First-principles data

We ran r2SCAN-L on Sr<sub>3</sub>V<sub>2</sub>O<sub>8</sub> in R-3m (-1.5% biaxial strain in the (10-10) plane) and found that its calculated E<sub>g</sub>^dir is 3.940 eV. In experiments on unstrained Sr3V2O8 (R-3m), the optical gap is 3.75 eV (powder, diffuse reflectance edge).
We ran DFT (PBEsol) on In<sub>5</sub>GaP<sub>6</sub> in P-4m2 and found that its calculated E<sub>g</sub>^dir is 0.650 eV.